DFT results

[HSE06+BSE] rhombohedral Ca₂AuO₂Cl [R-3m], in the Ca₂AuO₂Br lattice: exciton binding energy (lowest direct state) = 1.110 eV, optical gap (lowest bright exciton) = 3.333 eV, refractive index n at 589 nm with electron-hole interaction = 2.136
[r²SCAN] MgHfN2 [I41/amd], +3.6% uniaxial strain along [100], other dimensions held: total energy per atom referenced to zero strain = 17.32 meV/atom, longitudinal stress in uniaxial tension (+) or compression (−) = 13.27 GPa
[HSE] MgHg3Se2Te2 [Cmm2]: calculated energy gap = 0.64 eV
[r²SCAN] monoclinic B₄N₃P [Pm]: formation energy = -0.60 eV atom⁻¹
[BEEF-vdW] cubic Sr₂MnTeO₆ [Fm-3m] (remark: not the ground state): average volume per atom = 13.6 Å³ per atom
[GGA-PBEsol] KMg2Cd2Sb3 [R-3m]: calculated energy gap = 0.20 eV
[LDA] Cu2Al3 [P-3m1]: formation energy = -0.20 eV atom⁻¹
[MS-B86bl] orthorhombic TiAuZnGa [Pmmm]: formation energy = -0.43 eV atom⁻¹
[GGA-PBEsol] cubic ZrNi₄Cu [F-43m]: frequency of the lowest Γ-point optical mode (negative values denote imaginary frequencies) = 116.8 cm⁻¹, mean free path of electrons at 300 K = 8.199 nm
[GGA-PBEsol] ZnGeN2 [I-42d], -0.5% biaxial strain in the (001) plane (remark: without LO-TO splitting): highest optical phonon frequency at Γ = 749 cm⁻¹; vs experimental value: unstrained ZnGeN2 (Pna21): highest zone-centre phonon 785.9 cm⁻¹ (single crystal, polarized micro-Raman)
[HISS] monoclinic In₃Ga₂P₂Sb₃ [C2], -0.8% equibiaxial strain in (010): average volume per atom = 27.7 Å³ per atom
[GGA-PBEsol] CdGa4P4Se [R3m]: formation energy = -0.40 eV atom⁻¹